DFT results

At the PBEsol level, TiSiO₄ (F4̄3m) (remark: without LO-TO splitting) shows a highest Γ-point phonon frequency of 1071 1/cm. In experiments on unstrained ZnGa2Se4 (I-4), the band gap is 2.47 eV (powder, 295 K, diffuse reflectance). According to SCAN, defect chalcopyrite ZnGa2Se4 (I-4) (+2.25% shear strain between [110] and [001]) has a calculated minimum direct band gap of 1.893 eV. According to PET-OMat-S (machine-learned potential), ordered Sn₀.₂₅Ge₀.₇₅Se (C2/m) (-0.5% (001) biaxial strain) has a cell volume per atom of 24 A^3/atom. At the PBEsol level, CrNbS₄ (Cmmm) (ferromagnetic (110) planes stacked antiferromagnetically) shows a magnetization M of 0.0 μB per atom. At the PBE level, BiTaF₈ (Cmmm) (remark: doubtful) shows a reciprocal of the direction-averaged inverse hole effective mass of 1.476 m0. At the PET-OMAD-S (machine-learned potential) level, ZnTiIr2 (Fm-3m) (remark: without LO-TO splitting) shows a highest Γ-point phonon frequency of 246 1/cm. At the PBEsol level, Pb₂ZrRuO₆ (P4/mmm) (remark: doubtful) shows a maximum atom-resolved spin moment of 0.758 μB. At the optB88-vdW level, calcite-type ScBO₃ (remark: doubtful: it includes the strain energy of another functional's geometry) shows a ΔH_f of -3.3 eV/atom. At the PBE+U level, Na₄Fe₃O₆ (C2/m) shows a cell volume per atom of 15 A^3/atom. According to LDA, ordered Ta₀.₅Nb₀.₅N (Pmm2) has a longest N–neighbour distance in the first coordination sphere of 2.222 Å. According to PBE, KLaInTaO6 (P4mm) has a ΔH_f of -2.6 eV/atom. At the SevenNet-l3i5 (machine-learned potential) level, ordered Sn₀.₂₅Si₀.₇₅ (Fmm2) (+1.5% (010) biaxial strain, out-of-plane dimension fixed) shows a strain energy E_s of 4.786 meV atom⁻¹ and a half-trace of the in-plane stress tensor (compression negative) of 1.964 GPa. According to LDA, PbSnCSe (P3m1) has a ΔH_f of 0.6 eV/atom. At the PBEsol level, Al₅Sb₄Bi (I4̄m2) shows an effective mass of electrons of 0.05 m0. At the PBEsol level, La₃Ti₂AlO₉ (P3̄m1) ([0001]–[112̄0] shear strain: +1.5%) shows a magnetization M of 0.1 μB per atom. At the TPSS level, CrTiNbN₃ (P3̄m1) (P3̄m1 ordering, 33% unlike pairs) (remark: doubtful: it includes the strain energy of another functional's geometry) shows a ΔH_f of -1.1 eV/atom. At the PBE level, D022 TiAl3 (I4/mmm) (-2.4% uniaxial strain along [110], other dimensions held) (remark: without LO-TO splitting) shows a highest Γ-point phonon frequency of 378 1/cm. According to Tersoff (force field), 15R-SiC (-0.75% (0001) biaxial strain) has a strain energy E_s of 2.204 meV atom⁻¹ and a half-trace of the in-plane stress tensor (compression negative) of -4.591 GPa. According to LDA, RuCo₂PdSi₈ (Pmmm) has a calculated band gap of 0.0 eV. According to PBEsol, Cu₂MnPbTe₄ (I4̄2m) (P = 4 GPa) has a mean density of states in a window of roughly ±0.2 eV centred on E_F of 0.357 states/eV per atom, an electron spin polarization in an energy window around E_F of 38.43 % and a maximum atom-resolved spin moment of 3.454 μB. According to PBEsol, GaAlInP₃ (P3m1) (P3m1 ordering, 50% unlike pairs) has a cell volume per atom of 22 A^3/atom. At the EAM (force field) level, CoNi₂Cu₂ (R3m) shows a bulk modulus B_0 of 149 GPa. At the r²SCAN level, HfSiGe₂ (P4̄m2) shows a mean density of states in a window of roughly ±0.2 eV centred on E_F of 0.298 states/eV per atom and a mean Fermi speed of 3.297 10⁵ m/s. At the r²SCAN level, delafossite CuTaN₂ (R3̄m) (+1.6% (101̄0) biaxial strain, out-of-plane dimension fixed) shows a reciprocal of the direction-averaged inverse hole effective mass of 0.358 m0, a strain energy E_s of 10.51 meV atom⁻¹ and a half-trace of the in-plane stress tensor (compression negative) of 8.520 GPa. At the HSE06@PBE level, a sheet of Al5Ga3Te4Se4 (+0.8% biaxial strain in its plane) (remark: doubtful) shows a valence band maximum below the vacuum level of 5.6 eV. According to rev-vdW-DF2, PbSnS₂ (Pmc2₁) has a calculated minimum direct band gap of 1.002 eV. According to rVV10, MoSTe (R3m) (-1% uniaxial deformation along [11̄00]) has a cell volume per atom of 22 A^3/atom. Measurements on unstrained MgTe (β, wurtzite, P63mc) find a band gap of 3.49 eV (direct). According to r²SCAN+SOC, wurtzite MgTe (-3% (101̄0) biaxial strain) has a calculated minimum direct band gap of 2.815 eV. In experiments on Al2O3 (R-3c) at ambient pressure, the volume is 8.49 Å³/atom (diffraction). At the PBEsol level, alpha-Al₂O₃ (R3̄c) (P = 15 GPa) shows a cell volume per atom of 8 A^3/atom. According to rVV10, Ge₂Ga₂Te₅ (P3̄m1) has a lowest ω_opt(Γ) (< 0 if imaginary) of -60.64 1/cm. According to MACE-MPA-0+D3(BJ) (machine-learned potential), Cd₂Zn₃S₃Se₂ (R3m) (+3% uniaxial deformation along [0001]) has a strain energy E_s of 5.994 meV atom⁻¹ and a σ (uniaxial, tension positive) of 2.829 GPa. At the MS2 level, a 2D sheet of GeI₂ shows an EA of 3.7 eV.